First-principles data

| Formula | Space group | System | Method | Result | expt. |
|---|---|---|---|---|---|
| ScIn2GaO6 | R3 | (0001)-plane biaxial strain: +3% | PBE | lattice constant a 5.553 Å; lattice constant c 14.01 Å; density 5.864 g/cm³; mean distance to the nearest neighbour 2.082 Å; shortest distance from O to its first shell of neighbours 2.019 Å; longest distance from O to its first shell of neighbours 2.318 Å | - |
| NbVO5 | Pnma | - | PBE+U | lattice constant a 12.11 Å; lattice constant b 5.647 Å; lattice constant c 7.100 Å | - |
| Ga5P2As3 | Cm | +3% uniaxial strain along [100] | PBEsol | lattice constant a 13.45 Å; lattice constant b 3.928 Å; lattice constant c 9.684 Å; density 4.797 g/cm³; mean distance to the nearest neighbour 2.402 Å; shortest distance from P to its first shell of neighbours 2.369 Å | - |
| SnSi4C3Ge2 | R3m | - | rev-vdW-DF2 | lattice constant a 3.154 Å; lattice constant c 52.17 Å; density 4.569 g/cm³; mean distance to the nearest neighbour 2.093 Å | - |
| CuMnF4 | Cmmm | - | PBE+U | lattice constant a 6.716 Å; lattice constant b 6.816 Å; lattice constant c 3.308 Å | - |
| RbYCrO4 | P4/nmm | - | PBE+U | lattice constant a 3.884 Å; lattice constant c 13.08 Å | - |
| K3PBr6 | Fm-3m | at 1 GPa | PBE | lattice constant a 11.15 Å; density 3.004 g/cm³; mean distance to the nearest neighbour 2.881 Å | - |
| Zr4O7Te | Pmm2 | uniaxially strained by -1.2% along [010] | PBEsol | lattice constant a 3.515 Å; lattice constant b 3.723 Å; lattice constant c 12.80 Å; density 5.991 g/cm³; mean distance to the nearest neighbour 2.103 Å; shortest distance from O to its first shell of neighbours 1.981 Å | - |
| Ta2NS | Amm2 | uniaxially strained by -2.4% along [010] | PBEsol | lattice constant a 5.952 Å; lattice constant b 8.940 Å; lattice constant c 6.144 Å; density 12.43 g/cm³; mean distance to the nearest neighbour 2.160 Å; shortest distance from N to its first shell of neighbours 1.982 Å | - |
| GaInO3 | R32 | uniaxially strained by +0.75% along [0001] | r2SCAN | lattice constant a 5.270 Å; lattice constant c 14.04 Å; density 6.860 g/cm³; mean distance to the nearest neighbour 2.033 Å; shortest distance from In to its first shell of neighbours 2.092 Å; longest distance from In to its first shell of neighbours 2.277 Å | - |
| MnFe2 | Cmme | (100)-plane biaxial strain: +1.6% | PBEsol | lattice constant a 2.721 Å; lattice constant b 3.984 Å; lattice constant c 12.06 Å; density 8.467 g/cm³; mean distance to the nearest neighbour 2.400 Å; shortest distance from Fe to its first shell of neighbours 2.412 Å | - |
| zinc-blende beryllium sulphide | F-43m | - | r2SCAN | lattice constant a 4.873 Å; density 2.358 g/cm³; mean distance to the nearest neighbour 2.110 Å; shortest distance from Be to its first shell of neighbours 2.110 Å; longest distance from Be to its first shell of neighbours 2.110 Å | a = 4.87 Å (zinc blende (B3), powder, 300 K, energy-dispersive x-ray diffraction), density 2.36 g/cm³ (cubic, 298 K) |
| CrVTe4 | P2/m | - | rev-vdW-DF2 | lattice constant a 6.198 Å; lattice constant b 3.721 Å; lattice constant c 6.565 Å; density 6.728 g/cm³; mean distance to the nearest neighbour 2.691 Å; β of the conventional cell 90.35 ° | - |
| Y2CdSe4 | P3m1 | 1.5 GPa | PBEsol | lattice constant a 4.611 Å; lattice constant c 12.04 Å; density 4.542 g/cm³; mean distance to the nearest neighbour 2.616 Å; shortest distance from Se to its first shell of neighbours 2.473 Å; longest distance from Se to its first shell of neighbours 2.877 Å | - |
| Al3As2Sb | I-4m2 | +2% biaxial strain in the (001) plane | PBE | lattice constant a 4.255 Å; lattice constant c 17.30 Å; density 3.736 g/cm³; mean distance to the nearest neighbour 2.549 Å; shortest distance from Sb to its first shell of neighbours 2.660 Å; longest distance from Sb to its first shell of neighbours 2.660 Å | - |
| ZrTiPt2Si4 | Pm | (010)-plane biaxial strain: -0.75% | PBE | lattice constant a 5.217 Å; lattice constant b 4.087 Å; lattice constant c 5.704 Å; density 8.760 g/cm³; mean distance to the nearest neighbour 2.577 Å; shortest distance from Pt to its first shell of neighbours 2.531 Å | - |
| HfMnSi | Pnma | - | PBE | lattice constant a 6.500 Å; lattice constant b 3.671 Å; lattice constant c 7.582 Å | - |
| TaNbN2 | C2 | (010)-plane biaxial strain: -0.5% | PBE | lattice constant a 10.73 Å; lattice constant b 5.255 Å; lattice constant c 5.807 Å; density 10.93 g/cm³; mean distance to the nearest neighbour 2.088 Å; shortest distance from Ta to its first shell of neighbours 2.043 Å | - |
| Ir2ZnSi2 | P-3m1 | (0001)-plane biaxial strain: +1% | PBE | lattice constant a 4.048 Å; density 11.15 g/cm³; mean distance to the nearest neighbour 2.420 Å; shortest distance from Ir to its first shell of neighbours 2.383 Å; longest distance from Ir to its first shell of neighbours 2.569 Å | - |
| MnFeNi4Pt2 | P-4m2 | - | PBE | lattice constant a 3.699 Å; lattice constant c 7.398 Å; density 12.07 g/cm³; mean distance to the nearest neighbour 2.598 Å | - |
| Sr2TiRuO6 | P4/mmm | (001)-plane biaxial strain: +1.6% | PBEsol | lattice constant a 3.946 Å; lattice constant c 7.768 Å; density 5.768 g/cm³; mean distance to the nearest neighbour 2.109 Å; shortest distance from O to its first shell of neighbours 1.913 Å; longest distance from O to its first shell of neighbours 1.973 Å | - |
| CoAuCu | P3m1 | 10 GPa | PBE | lattice constant a 2.692 Å; lattice constant c 12.64 Å; density 13.37 g/cm³; mean distance to the nearest neighbour 2.540 Å; shortest distance from Cu to its first shell of neighbours 2.465 Å; longest distance from Cu to its first shell of neighbours 2.703 Å | - |
| CaZnTe2Se8 | I-4 | 4 GPa | PBEsol | lattice constant a 6.099 Å; lattice constant c 15.34 Å; density 5.775 g/cm³; mean distance to the nearest neighbour 2.574 Å; mean distance from the Zn site to its 8 nearest neighbours 2.761 Å | - |
| V4Co6BGe6 | P-31m | - | PBE | lattice constant a 7.075 Å; lattice constant c 5.016 Å | - |
| Hf2CSi | Pmmn | 3 GPa | r2SCAN | lattice constant a 3.245 Å; lattice constant b 5.074 Å; lattice constant c 7.470 Å; density 10.72 g/cm³; mean distance to the nearest neighbour 2.335 Å | - |
| ScPb2NbO6 | P4/mmm | - | PBEsol | lattice constant a 4.040 Å; lattice constant c 8.130 Å; density 8.111 g/cm³; mean distance to the nearest neighbour 2.136 Å | - |
| SrAl2TiO6 | Imm2 | - | PBE | lattice constant a 5.435 Å; lattice constant b 7.486 Å; lattice constant c 5.149 Å; density 4.525 g/cm³; mean distance to the nearest neighbour 1.929 Å | - |
| hexagonal La2O3 | P-3m1 | at 3 GPa | PBEsol | lattice constant a 3.889 Å; lattice constant c 5.939 Å; density 6.956 g/cm³; mean distance to the nearest neighbour 2.404 Å; shortest distance from La to its first shell of neighbours 2.337 Å; longest distance from La to its first shell of neighbours 2.670 Å | La2O3 (hexagonal, P-3m1) at ambient pressure: a = 3.938, c = 6.136 Å (precipitate in Ti alloy), density 6.51 g/cm³ (X-ray) |
| K2CO3 | P63/mmc | - | r2SCAN | lattice constant a 5.741 Å; lattice constant c 6.829 Å; density 2.354 g/cm³; mean distance to the nearest neighbour 1.784 Å; shortest distance from K to another atom 2.648 Å | a = 5.7, c = 7.31 Å (α, 823 K); K2CO3 (P21/c): density 2.4 g/cm³ |
| SbInNi2O6 | R3 | (0001)-plane biaxial strain: +3% | PBEsol | lattice constant a 5.360 Å; lattice constant c 13.51 Å; density 6.666 g/cm³; mean distance to the nearest neighbour 2.049 Å; shortest distance from In to its first shell of neighbours 2.133 Å; longest distance from In to its first shell of neighbours 2.294 Å | unstrained SbInNi2O6 (trigonal corundum-related Ni3TeO6 type, R3): a = 5.217, c = 14.017 Å (295 K, hexagonal setting, X-ray powder diffraction) |
| LiNbS3 | R3c | (0001)-plane biaxial strain: +1.5% | PBE | lattice constant a 6.417 Å; lattice constant c 16.81 Å; density 3.257 g/cm³; mean distance to the nearest neighbour 2.371 Å; shortest distance from S to its first shell of neighbours 2.319 Å; longest distance from S to its first shell of neighbours 2.686 Å | - |
| CuCoGeO4 | Imma | - | PBE+U | lattice constant a 5.858 Å; lattice constant b 5.930 Å; lattice constant c 8.616 Å | - |